dwornikite (NiSO4·H2O) by vdW-DF-cx → Ni spin moment 1.58 Bohr magnetons
BaGa4Se7 (Pc) by SCAN → ΔH_f -1.0 eV atom⁻¹
O29W10 (P2/m) by PBE+D3 (remark: D3 may have made this false) → W spin moment 0.00 Bohr magnetons
NaCl-type sodium iodide by PBEsol → ε(0) 7; vs experiment: static permittivity 7.28 (293 K)